DFT results

crystal  symmetry  case  method  remark  result  expt.
ordered Ga0.5Al0.5Sb  P-4m2, no. 115  -1% equibiaxial strain in (001)  HSE06@PBE  -  calculated smallest valence-to-conduction band gap at the same k-point 1.002 eV  -
Al2NAs  P-4m2  -  PET-OMAD-S (machine-learned potential)  -  c44 64.98 GPa; Poisson's ratio (Hill) 0.293; Vickers hardness predicted by an empirical model 8.239 GPa; polycrystalline longitudinal elastic wave velocity vl 7.023 km/s; polycrystalline transverse sound velocity 3.799 km/s; Debye temperature from elastic constants 504.2 K  -
VZrTi2Se8  P-3m1, no. 164  -  rVV10  -  cell volume per atom 22.9 Å3/atom  -
In2SrSbP  P63mc, no. 186  using the CaIn2SbP cell parameters  PBE  -  modulus of rigidity (Hill average) 25.71 GPa; Hill Young's modulus EH 66.19 GPa; c11 87.13 GPa; c12 31.93 GPa; c13 35.28 GPa; c33 87.06 GPa  -
SrMnPbO4  P212121  -  r2SCAN  -  total magnetic moment per atom 0.43 μ_B/atom  -
ScMn4Al8  I4/mmm  -  PBEsol  -  unit-cell edge length a 8.626 angstrom; unit cell dimension c 4.865 angstrom; mass density 4.408 g/cm³; mean nearest-neighbor separation 2.536 angstrom  a = 8.773, c = 5.063 Å (diffraction)
Cu3Co3V2  C2/m, no. 12  uniaxial ε_[001] = -4.5%, ε⊥ = 0  PBEsol  doubtful  strain energy 24.46 meV atom⁻¹; uniaxial stress σ (positive in tension) -14.89 GPa  -
RuWO5  I4mm  -  PBEsol  -  formation energy -1.38 eV per atom  -
fct PtCo  -  AFM stacking of FM (001) layers  PBEsol  -  DOS near EF (about ±0.4 eV) 1.311 states/eV per atom; maximum spin magnetic moment on a single atom 1.813 μ_B; ΔE vs. the FM-initialized calculation 31.56 meV per Co atom  PtCo (P4/mmm): ordered moment 1.7 μB (for Co, on a powder)
SnHfSr2O6  P4/mmm, no. 123  at 2.5 GPa  PBEsol  -  cell volume per atom 13.4 Å3/atom  -
barium monoferrite (Fe2BaS4)  -  -  r2SCAN  -  unit-cell edge length a 7.740 angstrom; unit cell dimension c 5.341 angstrom; mass density 3.915 g/cm³; mean nearest-neighbor separation 2.373 angstrom; shortest Ba–neighbor distance in the first coordination shell 3.309 angstrom; longest Ba–X distance (X = first-shell neighbor) 4.094 angstrom  a = 7.678, c = 5.292 Å (β)
Al2ScBiO6  I-42m, no. 121  -  r2SCAN  -  wavenumber of the lowest-lying optical phonon at the Brillouin zone centre (negative if imaginary) -225.0 cm⁻¹  -
MoSTe  R3m, no. 160  -1% uniaxial deformation along [1-100]  rVV10  -  wavenumber of the lowest-lying optical phonon at the Brillouin zone centre (negative if imaginary) 152.6 cm⁻¹  -
Ge2SbGaTe5  P3m1  P3m1 order with 20% unlike pairs  LDA  -  cell volume per atom 27.0 Å3/atom  -
Hf2CSi  Pmmn, no. 59  at 3 GPa  r2SCAN  -  cell volume per atom 15.4 Å3/atom  -
ZrTa2WC4  Cmmm  +3% biaxial strain in the (010) plane  PET-OMat-S (machine-learned potential)  -  strain energy 41.02 meV atom⁻¹; mean biaxial stress (tension positive) 17.92 GPa  -
AlRbSiO4  P63, no. 173  using the KAlSiO4 cell parameters  r2SCAN  -  me* 0.47 m_0  -
Al2InSb3  Imm2, no. 44  -  LDA  -  calculated smallest valence-to-conduction band gap at the same k-point 0.411 eV  -
GeS  -  2D sheet, +0.8% in-plane uniaxial strain perpendicular to the shortest lattice vector  HSE06@PBE  -  calculated smallest valence-to-conduction band gap at the same k-point 2.111 eV  -
Ru4MoNb3  Pmmm, no. 47  at 10 GPa  LAK  -  DOS near EF (about ±0.2 eV) 1.039 states/eV per atom  -
ZnPbSSe  Pmm2, no. 25  -  PET-MAD-S 1.6 (machine-learned potential)  -  cell volume per atom 25.9 Å3/atom  -
Fe3Co2Ni  P4/mmm  -  PET-OMat-S (machine-learned potential)  without LO-TO splitting  highest Γ-point phonon frequency 247 cm⁻¹  -
B4PAsSb2  P3m1  -  HSE06  -  calculated bandgap 0.93 eV  -
Rb2KMnF6  I4/mmm  -  PBE+U  -  maximum spin magnetic moment on a single atom 3.810 μ_B  -
HfZrCSe  R3m  +2.4% biaxial strain in the (0001) plane  WC  -  cell volume per atom 16.6 Å3/atom  -
Zr2Mo2InTe8  Imm2  +1% biaxial strain in the (001) plane  PBE  -  total magnetic moment per atom 0.05 μ_B/atom  -
HfZrSr2O6  P4mm, no. 99  -  MACE-MPA-0 (machine-learned potential)  -  formation energy -3.44 eV per atom  -
NaWO3  Pm-3m  -  LDA  doubtful  DOS near EF (about ±0.2 eV) 0.195 states/eV per atom  -
PbSrAsBr  Pmm2, no. 25  -  GLLB-SC  doubtful  me* 0.81 m_0  -
Ge3C5  Cm, no. 8  at 6 GPa  rev-vdW-DF2  -  cell volume per atom 11.7 Å3/atom  -
ZrPbN2  P3m1, no. 156  at 3 GPa  PBE+D3(BJ)  -  calculated smallest valence-to-conduction band gap at the same k-point 0.767 eV  -
BaCaZrNbO6  F-43m  -  PBEsol  -  mass density 5.589 g/cm³; mean nearest-neighbor separation 2.187 angstrom; unit-cell edge length a 8.162 angstrom; Ca-site bond length averaged over the 12 nearest neighbours 2.886 angstrom  -